Cd$_{4}$HgS$_{3}$Te$_{2}$ (Cm) was studied in MACE-MPA-0 (machine-learned potential), where its Hill-averaged shear modulus G$_{H}$ equals 14.05 GPa, its VRH-averaged elastic modulus E equals 37.88 GPa, its Poisson's ratio from the Hill-averaged bulk and shear moduli equals 0.348, its longitudinal wave speed c$_{L}$ in a polycrystal equals 3.303 km/s, its polycrystalline shear wave velocity equals 1.595 km/s and its Debye temperature from elastic constants equals 171.6 K.
Co$_{2}$Fe$_{3}$Mn$_{6}$Ni (Cc) was studied in r²SCAN, where its calculated energy band gap equals 0.0 eV.
F$_{6}$InSb (R$\bar{3}$) (-2.25% biaxial strain in the (0001) plane) was studied in sX-LDA, where its calculated minimum direct band gap equals 4.686 eV.
Within HSE, MgSn3PbSe5 (Cm) (+0.5% uniaxial strain along [001]) is found to have a maximum first-shell Mg–neighbour separation r$_{max}$ of 2.872 Å.
Within rVV10, C$_{7}$H$_{4}$Cl$_{2}$O (P2$_{1}$) is found to have a calculated minimum direct band gap of 2.526 eV.
Ge$_{2}$Pd (Cmce) (+1.5% uniaxial strain along [001]) was studied in r²SCAN, where its average DOS within approximately ±0.4 eV of the Fermi level equals 0.341 states/eV per atom, its strain energy equals 1.601 meV per atom and its uniaxial tensile stress (negative in compression) equals 1.863 GPa.
Hg$_{2}$S$_{7}$SeZn$_{6}$ (P3m1) was studied in MACE-MPA-0 (machine-learned potential), where its Hill-averaged shear modulus G$_{H}$ equals 24.28 GPa, its VRH-averaged elastic modulus E equals 64.25 GPa, its elastic stiffness c11 equals 92.16 GPa, its elastic stiffness c12 equals 46.18 GPa, its elastic stiffness c13 equals 37.42 GPa and its elastic stiffness c33 equals 120.5 GPa.
Within r²SCAN, Co$_{3}$Ga (Fm$\bar{3}$m) is found to have a Debye temperature from elastic constants of 437.0 K.
CdTe (R-3m) was studied in HSE12s, where its electron effective mass equals 0.17 m_0. In the lab, CdTe (F-43m) shows an electron mass of 0.11 m_e (density-of-states).
Within HSE06+BSE, C$_{8}$H$_{12}$N$_{4}$ (P$\bar{1}$) (+2.4% uniaxial strain along [001]) is found to have a binding energy of the first direct exciton of 3.691 eV.
Within HSE, B$_{2}$BaGa$_{2}$O$_{7}$ (Cmcm) (-3% biaxial strain in the (001) plane) is found to have an a of 11.44 Å, a b of 8.440 Å, a length of lattice vector c of 5.976 Å, a density of 4.725 g cm⁻³, an avg. NN distance r$_{NN}$ of 1.621 Å and a shortest Ba–neighbor distance in the first coordination shell of 2.639 Å. In experiments on B2BaGa2O7 (Cmcm), a = 11.743, b = 8.708, c = 5.804 Å (X-ray powder diffraction, on the paper's own axes).
Within PET-OMat-S (machine-learned potential), CoLiPbZr (F$\bar{4}$3m) is found to have a mean atomic volume of 16 Å³ per atom.
Within PET-OMat-S+D3(BJ) (machine-learned potential), CdHfKS$_{4}$Tl (I222) (remark: without LO-TO splitting) is found to have a highest-frequency Γ mode without LO–TO splitting of 357 cm⁻¹.
ordered SrSn$_{0.75}$Si$_{0.25}$ (Pmm2) (-3% uniaxial strain along [001]) was studied in TM, where its average DOS within approximately ±0.2 eV of the Fermi level equals 0.417 states/eV per atom.
Within rVV10, S$_{2}$SnSr (Amm2) (remark: doubtful: the gap is so narrow that the bands may be inverted) is found to have a harmonic mean of the directional hole effective masses of 0.193 m_0.
Ca$_{5}$Ga$_{4}$Pb (P4/mmm) was studied in DFT-LDA, where its ΔE$_{f}$ equals -0.5 eV per atom.
Cl$_{3}$HgK (Pm$\bar{3}$m) was studied in r²SCAN, where its mean atomic volume equals 29 Å³ per atom.
CoNiTaTi (F$\bar{4}$3m) was studied in GGA-PBEsol (remark: without LO-TO splitting), where its highest-frequency Γ mode without LO–TO splitting equals 239 cm⁻¹.
Be4Zn2Se5Te (P3m1) was studied in DFT-LDA, where its harmonic mean of the directional hole effective masses equals 0.365 m_0.
Within r2SCAN+rVV10, CrF$_{6}$ (R$\bar{3}$) (+0.75% biaxial strain in the (11-20) plane) is found to have a density of 3.331 g cm⁻³, an avg. NN distance r$_{NN}$ of 1.739 Å, a shortest Cr–neighbor distance in the first coordination shell of 1.739 Å, a maximum first-shell Cr–neighbour separation r$_{max}$ of 1.739 Å and an out-of-plane strain normal to (11$\bar{2}$0) of -0.362 %.
CsNaMnCl4Br2 (I-4m2) was studied in HSE, where its net spin moment equals 0.3 μB/atom.
Within PET-OMat-S (machine-learned potential), Sc2Ru3Co (R-3m) (+2% uniaxial strain along [0001]) is found to have a strain energy of 4.181 meV per atom and a uniaxial tensile stress (negative in compression) of 4.231 GPa.
Within HSE03, Ba$_{5}$In$_{8}$La$_{2}$Sr (I4/mmm) (-1% biaxial strain in the (100) plane) is found to have an average DOS within approximately ±0.4 eV of the Fermi level of 0.589 states/eV per atom, a strain energy of 1.711 meV per atom and an average in-plane stress (tensile positive) of -0.764 GPa.
Pd$_{3}$Se$_{2}$ (R32) was studied in GGA-PBEsol, where its elastic stiffness c33 equals 163.6 GPa, its elastic stiffness c44 equals 36.19 GPa, its Poisson's ratio from the Hill-averaged bulk and shear moduli equals 0.355, its longitudinal wave speed c$_{L}$ in a polycrystal equals 4.230 km/s, its polycrystalline shear wave velocity equals 2.004 km/s and its Debye temperature from elastic constants equals 254.6 K.
Within HSE, Zr2IrPt3Si4 (P-4m2) is found to have an average DOS within approximately ±0.2 eV of the Fermi level of 0.126 states/eV per atom.
MoNTa (P4/nmm) (at 6 GPa) was studied in GGA-PBEsol, where its mean atomic volume equals 12 Å³ per atom. Experiment gives MoNTa (P4/nmm) at ambient pressure a volume of 12.34 Å³/atom (diffraction).
Within GGA-PBEsol, BeS$_{3}$SeZn$_{3}$ (Cm) is found to have a calculated energy band gap of 2.3 eV.
Ta4FeIr3 (I4/mmm) was studied in WC, where its calculated energy band gap equals 0.0 eV.
Within r²SCAN, Rh2Ni4In7Sn (Pm) is found to have a density of 8.543 g cm⁻³, an avg. NN distance r$_{NN}$ of 2.581 Å, an a of 7.398 Å, a b of 4.261 Å, a length of lattice vector c of 8.758 Å and a lattice angle β of the conventional cell of 106.3 °.
Within DD-PBE0, KRbS (Pnma) is found to have a calculated energy band gap of 4.2 eV.
Within r²SCAN, ZrAgGa (P-62m) is found to have a density of 8.045 g cm⁻³, an avg. NN distance r$_{NN}$ of 2.706 Å, an a of 6.793 Å, a length of lattice vector c of 4.165 Å and an average of the 12 shortest interatomic distances from the Ga site of 2.965 Å.
Ge$_{3}$NiPd$_{3}$Ti$_{2}$ (Amm2) (-1.5% biaxial strain in the (001) plane) was studied in PET-MAD-S 1.6 (machine-learned potential), where its mean atomic volume equals 15 Å³ per atom.